Calculated properties

- orthorhombic Ac2MnO6Tc (space group No. 51): r²SCAN maximum on-site magnetic moment 3.94 μB, saturation magnetization 0.00 T, energy change from FM to the most stable non-FM ordering -70 meV per magnetic atom
- orthorhombic Cl6CoCu2 (space group No. 58): r2SCAN+rVV10 mean atomic volume 20.4 Å3/atom
- triclinic BLiNa2O3 (space group No. 2): r²SCAN mean atomic volume 10.5 Å3/atom
- KTlI2 (space group C2/m): HSE06 computed smallest direct gap 3.65 eV
- hexagonal Fe6Sn6Zr (space group No. 191): r2SCAN+rVV10 mass density 8.61 g/cm3, signed distance to the hull of all other phases (positive above) 31 meV atom⁻¹, energy of cohesion 4.42 eV/atom, density of states at the Fermi level 0.23 per eV per atom
- tetragonal CaP2Pt2 (space group No. 139): r2SCAN+rVV10 net magnetic moment μ 0.00 μ_B/atom
- orthorhombic O3Sb2 (space group No. 45): HSE06 computed smallest direct gap 3.22 eV [lab value: O3Sb2 (Pccn): band gap 3.32 eV (powder, UV-Vis diffuse reflectance)]
- orthorhombic B3CN2Na (space group No. 63): r²SCAN shear modulus 73 GPa, tensile modulus 179 GPa
- BaHgF4 (space group I4/mcm): r²SCAN mass density 6.42 g/cm3, signed distance to the hull of all other phases (positive above) 26 meV atom⁻¹, energy of cohesion 3.88 eV/atom
- Mg3SbBr3 (space group Pm-3m): r2SCAN+rVV10 computed energy band gap 1.54 eV
- Rb2Hg7 (space group P-3m1): r²SCAN formation energy from the elements -0.25 eV/atom
- CuVF8 (space group P21): r2SCAN+U formation energy from the elements -2.33 eV/atom